ordered SnS$_{0.5}$Se$_{1.5}$ (P3m1) by DFT (LDA) -> atomic volume 23.7 A^3/atom
rock-salt CdS (Fm-3m) by SevenNet-0 (machine-learned potential) -> atomic volume 20.9 A^3/atom; vs experimental value: CdS (F-43m): volume 24.81 Å³/atom (diffraction)
Cu$_3$TaAs$_2$I$_2$ (Cmm2), -0.75% biaxial strain in the (010) plane by DFT-PBEsol -> atomic volume 23.6 A^3/atom
orthorhombic Nb7WCN5 (Amm2, orthorhombic) by DFT-PBE -> atomic volume 11.9 A^3/atom
gallium phosphide (GaP) (P$\bar{6}$m2) by DFT-PBE -> atomic volume 17.8 A^3/atom; vs experimental value: GaP (F-43m): volume 20.24 Å³/atom (diffraction)
InGaO3 (Cm) by DFT (r2SCAN) -> atomic volume 12.1 A^3/atom; vs experimental value: InGaO3 (P63/mmc): volume 11.42 Å³/atom (diffraction)
HfVO4 (I41md) by DFT-PBEsol -> atomic volume 11.0 A^3/atom
Ge$_5$Si$_9$ (C2), +0.8% biaxial strain in the (001) plane by GFN1-xTB (tight binding) -> atomic volume 23.0 A^3/atom
ordered In$_{0.5}$Al$_{0.5}$N (P3m1) by DFT-PBEsol -> atomic volume 12.9 A^3/atom
ordered In$_{0.5}$Ga$_{0.5}$N (P$\bar{4}$m2), +3% uniaxial strain along [110] by PBE+D4 -> atomic volume 13.5 A^3/atom
TaNb5N6 (P-6m2), at 20 GPa by DFT-PBE -> atomic volume 10.1 A^3/atom
cadmium aluminum gallium telluride CdAlGaTe$_4$ (I$\bar{4}$) by SevenNet-l3i5 (machine-learned potential) -> atomic volume 33.9 A^3/atom
BaSrTi2O6 (Pmm2) by SevenNet-0 (machine-learned potential) -> atomic volume 12.9 A^3/atom
W-Ag compound WAg (Pm$\bar{3}$m), at 8 GPa by EAM (force field) -> atomic volume 16.0 A^3/atom
nickel diantimonide (NiSb$_2$) (Pnnm), +2.4% biaxial strain in the (001) plane by MACE-MPA-0 (machine-learned potential) -> atomic volume 22.0 A^3/atom; vs experimental value: unstrained NiSb2 (Pnnm): volume 19.00 Å³/atom (diffraction)
body-centered cubic aluminum by rev-vdW-DF2 -> atomic volume 17.0 A^3/atom; vs experimental value: Al (Fm-3m): volume 16.60 Å³/atom (diffraction)
4H-tin disulfide (P6$_3$mc) by PBE+D3(BJ) -> atomic volume 22.6 A^3/atom
GeSi$_2$O$_6$ (C2), +1% biaxial strain in the (001) plane by rigid-ion Morse (force field) -> atomic volume 14.0 A^3/atom
magnesium zinc germanide Mg$_2$ZnGe (Cmcm) by DFT-PBE -> atomic volume 19.2 A^3/atom
Hf$_2$CSi (Pmmn), at 3 GPa by MACE-MPA-0 (machine-learned potential) -> atomic volume 15.3 A^3/atom
InGaPAs (R3m), +1.2% biaxial strain in the (0001) plane by DFT-PBEsol -> atomic volume 24.5 A^3/atom
beryllium cobalt oxide BeCo$_3$O$_4$ (I$\bar{4}$2m) by DFT-PBEsol (remark: not the ground state; doubtful) -> atomic volume 9.4 A^3/atom
Mo3ZrNb2N6 (P3m1) by DFT-PBE -> atomic volume 10.7 A^3/atom
NaCl-type mercury sulfide, at 8 GPa by PET-OMat-S (machine-learned potential) -> atomic volume 19.7 A^3/atom; vs experimental value: HgS (F-43m) at ambient pressure: volume 25.05 Å³/atom (diffraction)